First-principles data

With DFT (PBEsol), we obtain for a (0001) film of nickel(II) selenide (NiSe) (about 8 Å thick, with S for the outermost Se) a mean distance to the closest neighbouring atom of 2.143 angstrom, a thickness excluding van der Waals radii of 5.386 angstrom and a distance from a substituted site to the nearest host atom in the film of 2.099 angstrom.

With DFT-LDA, we obtain for NaCdAs in F-43m a lowest zone-center optical phonon frequency (negative if imaginary) of 145.7 cm-1.

With HSE06 hybrid DFT, we obtain for Rb2Cd2SSe2 in C2/m a theoretical direct band gap of 2.224 eV.

With r2SCAN meta-GGA, we obtain for TlGaS2 in I222 a harmonic average of the effective mass of holes over crystal directions of 0.618 m_e.

Calculations on the trigonal dilithium hexafluorozirconate(11-20) surface (10.0 Å film) with r2SCAN meta-GGA yield a mean distance to the closest neighbouring atom of 1.934 angstrom, an extent of the slab's atomic coordinates along the surface normal of 8.742 angstrom and a shortest interatomic distance of 1.859 angstrom.

With WC, we obtain for monoclinic In2AlGaS4 in C2 a ΔH_f of -0.71 eV/atom.

Calculations on orthorhombic LaRu2Sb2 in Cmme with HSE06 hybrid DFT yield a density of states within about 0.4 eV of the Fermi energy of 0.458 states/eV per atom.

Calculations on tetragonal Y3ScIn4 in P4/mmm with r2SCAN meta-GGA yield a cell length a of 3.684 angstrom and a cell parameter along the c axis of 14.98 angstrom.

Calculations on Mg2Cu4Si2S2SbTe5 in P1 (close pair) with r2SCAN+D4+SOC (remark: doubtful: it includes the strain energy of another functional's geometry) yield a pair interaction energy (negative = attractive) of -0.242 eV.

Calculations on the point defect Hg_Ag in monoclinic Rb3KAg2P2 in Pm (1 in 8) with PET-OMat-S (machine-learned potential) yield an energy of substitution of 0.30 eV.

With HSE06 hybrid DFT, we obtain for hexagonal AuRhO2 in P63/mmc a theoretical widest gap in the density of states around E_F of 1.709 eV and a theoretical E_gap (HOMO-LUMO) of 1.709 eV.

Calculations on the point defect V_Sb (q = 0) (site 3 of 5) in monoclinic In5AlAsSb5 in Cm (36-atom cell) with SG4 yield a theoretical E_gap (HOMO-LUMO) of 0.000 eV.

With r2SCAN meta-GGA, we obtain for tetragonal ScHfPd6 in P4/mmm (remark: doubtful) a density of states within about 0.4 eV of the Fermi energy of 0.304 states/eV per atom.

Measurements on MgZn2O3 (alloy, P63mc) find a band gap of 3.99 eV (film, optical transmission). With DFT (PBEsol), we obtain for the trigonal MgZn2O3(10-10) surface in P-3m1 (5.2 Å film) a theoretical band gap of 0.25 eV.

Calculations on the tetragonal Nb5Al3(101) surface in I4/mcm (11.3 Å film) with r2SCAN meta-GGA yield a mean distance to the closest neighbouring atom of 2.670 angstrom, an extent of the slab's atomic coordinates along the surface normal of 9.760 angstrom and a shortest interatomic distance of 2.486 angstrom.

With TM, we obtain for the orthorhombic BaCu2HfSe4(001) surface in I222 (12.7 Å film) a CBM depth below vacuum of 3.45 eV.